Simulation summary

r2SCAN gives In2Ga3AlN6 (space group Cm) a calculated energy band gap of 1.57 eV. PBE gives Al4Ni3 (110) (space group C2/m) (3.6 Å thick) a calculated energy band gap of 0.00 eV. LDA gives the (10-10) surface of wurtzite MgO (space group P63mc) (5.7 Å film) a calculated energy band gap of 2.95 eV. When bulk MgO (rock-salt, Fm-3m) is measured, the band gap is 7.8 eV (approximate). HSE06@PBE predicts that beta-Ge3N4 (space group P63/m) has a calculated energy band gap of 3.60 eV. HSE06@PBE gives HfO3Sr (space group Pnma) a calculated energy band gap of 6.10 eV. Experimentally, HfO3Sr (Pnma) has a band gap of 6.1 eV (film, spectroscopic ellipsometry). PBEsol predicts that GeSc2SeTe3 (010) (space group Imm2) (8.7 Å thick) has a calculated energy band gap of 0.25 eV. PBE0@PBE predicts that norsethite BaC2MgO6 (11-20) (space group R-3m) (10.1 Å thick) has a calculated energy band gap of 6.72 eV. r2SCAN+rVV10 predicts that a nanosheet of MoSSe (space group C2/m) (2L) has a calculated energy band gap of 1.32 eV. In experiments on MoSSe (P3m1), the band gap is 1.96 eV (film, 1 layer, 13 K, scanning tunnelling spectroscopy). PBE+D3(BJ) predicts that a nanosheet of BrZr (space group R-3m) (1 layer thick) has a calculated energy band gap of 0.00 eV. rSCAN gives CIn2S (11-20) (space group P3m1) (5.7 Å thick) a calculated energy band gap of 0.40 eV. LDA predicts that CoO2Pd delafossite (11-20) (8.4 Å thick) has a calculated energy band gap of 0.00 eV. Measurements on bulk CoO2Pd (R-3m) find a band gap of 0 eV (a metal, no gap). PBE+D3(BJ) gives a (100) film of BiAs (about 11 Å thick, with P for the outermost As) a calculated energy band gap of 0.00 eV. PBE predicts that Ru3Sb (111) (space group Pm-3m) (9.0 Å thick) has a calculated energy band gap of 0.00 eV. HSE06 predicts that GeSiSn2 (11-20) (space group R3m) (film thickness: 8.6 Å, termination: H) has a calculated energy band gap of 1.56 eV. PBEsol predicts that the (11-20) surface of CaIn2 (space group P63/mmc) (4.9 Å film) has a calculated energy band gap of 0.00 eV. HSE06 predicts that cubic BaF2 (111) (10.9 Å thick) has a calculated energy band gap of 7.76 eV. Measurements on bulk BaF2 (cubic fluorite, Fm-3m) find a band gap of 11.0 eV.